## TiCrAu10 (Pmmm, no. 47), superlattice period 1 + 1
DFT-r2SCAN results
total magnetic moment per atom: 0.43 μB per atom

## VSi2 (I4/mmm, no. 139)
rMS-RPBEl results
formation energy from the elements: -0.40 eV/atom
expt.: VSi2 (P6422): formation enthalpy = -112.4 kJ/mol (powder, high-temperature calorimetry)

## HfMn2As2 (I4/mmm)
DFT-r2SCAN results
volume: 14.7 Å³/atom

## TaSe2, 2D sheet
HSEsol results
computed band gap: 0.00 eV

## SrEuCa2Mg2P2As2 (Cm, no. 8), superlattice period 1 + 1
DFT-PBEsol results
mass density: 3.885 g/cm³
average nearest-neighbour interatomic distance: 2.720 Å
length of lattice vector a: 16.24 Å
cell length b: 4.264 Å
cell parameter along the c axis: 7.165 Å
angle between the a and c axes of the conventional cell: 91.05 °

## CaMgPN3 (Cm, no. 8), superlattice period 1 + 1
DFT-r2SCAN results
conduction-band effective mass: 0.40 m0

## VCoGe2 (P4/nmm)
DFT-PBEsol results
formation energy from the elements: -0.24 eV/atom

## HfZrFeNi (Amm2, no. 38)
DFT-HSE06 results
computed band gap: 0.00 eV